Computed values

Cs<sub>4</sub>Mg<sub>3</sub>Hg<sub>3</sub>Te<sub>8</sub> in #5 / r²SCAN+rVV10 / cell volume per atom 37.7 Å³/atom
B<sub>4</sub>O<sub>3</sub>N<sub>2</sub> in #1 / r²SCAN+rVV10 / cell volume per atom 9.2 Å³/atom
Ca<sub>2</sub>Sc<sub>3</sub>N<sub>4</sub> in #166 / DFT-PBEsol / cell volume per atom 14.3 Å³/atom
Na<sub>3</sub>BiSe<sub>3</sub> in #198 / r²SCAN+rVV10 / cell volume per atom 25.0 Å³/atom
NaCuSnGeTe3 in P63mc / HSEsol / cell volume per atom 27.0 Å³/atom
spinel CdAl<sub>2</sub>S<sub>4</sub> / DFT-r2SCAN / cell volume per atom 19.5 Å³/atom; vs experimental value: CdAl2S4 (I-4): volume = 22.82 Å³/atom (diffraction)
CsTiWO<sub>4</sub>(AsO<sub>4</sub>) in #143 / DFT-r2SCAN / cell volume per atom 17.9 Å³/atom
beta-NaFeO2-type CdGeN<sub>2</sub> / DFT-r2SCAN / cell volume per atom 13.2 Å³/atom
NH<sub>4</sub>Na<sub>2</sub>Tl<sub>3</sub>Be<sub>2</sub>InAlF<sub>14</sub> in #1 / DFT-r2SCAN / cell volume per atom 12.9 Å³/atom
Ba2Gd2O5 in P4mm / DFT-r2SCAN / cell volume per atom 18.9 Å³/atom
Ag2MgGeS4 in I-42m / DFT-r2SCAN / cell volume per atom 22.4 Å³/atom
AuCdZn<sub>2</sub> in #63 / DFT-PBEsol / cell volume per atom 16.2 Å³/atom
TlBa<sub>3</sub>Cu<sub>8</sub>Te<sub>2</sub>Se<sub>6</sub> in #123 / DFT-r2SCAN / cell volume per atom 22.6 Å³/atom
RbBaSnNbO<sub>6</sub> in #186 / DFT-r2SCAN / cell volume per atom 15.0 Å³/atom
BaPbLa<sub>2</sub>Ga<sub>2</sub>O<sub>8</sub> in #4 / DFT-r2SCAN / cell volume per atom 15.4 Å³/atom
Li3UN3 in Pm-3m / DFT-r2SCAN / cell volume per atom 11.8 Å³/atom